First-principles data

compound & symmetry & case & method & remark & result & experiment \\
\hline
Sn3Si5 & Pm & - & SevenNet-l3i5 (machine-learned potential) & - & bulk modulus 55 GPa & - \\
rhombohedral Co$_3$RuGeSi$_3$ & R3 & - & PW91 & - & density of states within about 0.2 eV of the Fermi level 0.572 states/eV per atom; spin polarisation near the Fermi level -53.80 %; largest spin moment on one atom 0.298 μB & - \\
trigonal SnWS$_2$Se$_2$ & P3m1 & - & LDA & doubtful: it includes the strain energy of another functional's geometry & formation energy -0.36 eV per atom & - \\
GdAgOSe & I41md & - & MACE-MPA-0+D3(BJ) (machine-learned potential) & - & formation energy -1.59 eV per atom & - \\
InGa3N3As & Amm2 & - & GFN1-xTB (tight binding) & - & elastic Debye temperature 331.5 K & - \\
monoclinic Ru$_2$CoNiSi$_8$ (ruthenium cobalt nickel silicide) & Cm & [010] axis strained uniaxially by +2% & PBEsol & - & lattice constant a 12.41 Å; lattice constant b 3.839 Å; lattice constant c 6.917 Å; density 5.512 g/cm³; mean distance to the nearest neighbour 2.314 Å; shortest distance from Si to its first shell of neighbours 2.255 Å & - \\
tetragonal Mn$_8$PdSi$_2$Sb$_4$ & I$\bar{4}$2m & - & PBE & - & largest spin moment on one atom 2.520 μB & - \\
monoclinic Cd$_2$ZnS$_3$ (cadmium zinc sulfide) & C2 & under biaxial strain of +2% in the (001) plane, other dimensions fixed & PBEsol & - & mean distance to the nearest neighbour 2.424 Å; shortest distance from S to its first shell of neighbours 2.362 Å; longest distance from S to its first shell of neighbours 2.558 Å & - \\
Zn3S2Te & I-4m2 & - & Stillinger-Weber (force field) & - & lowest optical phonon at the zone centre (negative if imaginary) 90.07 cm⁻¹ & - \\
ZrSe2 & P-3m1 & - & PBE+rVV10L & - & theoretical smallest direct gap 1.062 eV & smallest direct gap 1.61 eV \\
trigonal LiAlO$_2$ (lithium aluminum oxide) & P3m1 & - & PBE & - & lattice constant a 3.065 Å; lattice constant c 5.050 Å; density 2.664 g/cm³; mean distance to the nearest neighbour 1.783 Å & LiAlO2 (phase not stated): density 2.554 g/cm³ \\
tetragonal intermetallic TiTaRu$_2$ & P4/mmm & external pressure of 2 GPa & r2SCAN & - & volume 15.0 Å³ per atom & - \\
trigonal HfGeSi$_2$Te$_8$ & P3m1 & - & r2SCAN & - & density 2.781 g/cm³; mean distance to the nearest neighbour 2.536 Å; lattice constant a 8.211 Å; lattice constant c 13.58 Å & - \\
AuTe2Cl & Cmcm, no. 63 & - & r2SCAN+D3(BJ) & doubtful & density of states within about 0.2 eV of the Fermi level 0.072 states/eV per atom & - \\
rhombohedral RuCoNi$_2$Si$_8$ (ruthenium cobalt nickel silicide) & R3m & strained +2.25% in shear between [1$\bar{1}$00] and [0001] & PBE & - & density of states within about 0.4 eV of the Fermi level 0.279 states/eV per atom & - \\
GaP & P63mc & on the lattice of GaAs & PBE & - & electron effective mass 0.05 electron masses & GaP (F-43m): electron mass 0.25 m_e (n-type, cyclotron mass, B along [100], pulsed-field cyclotron resonance) \\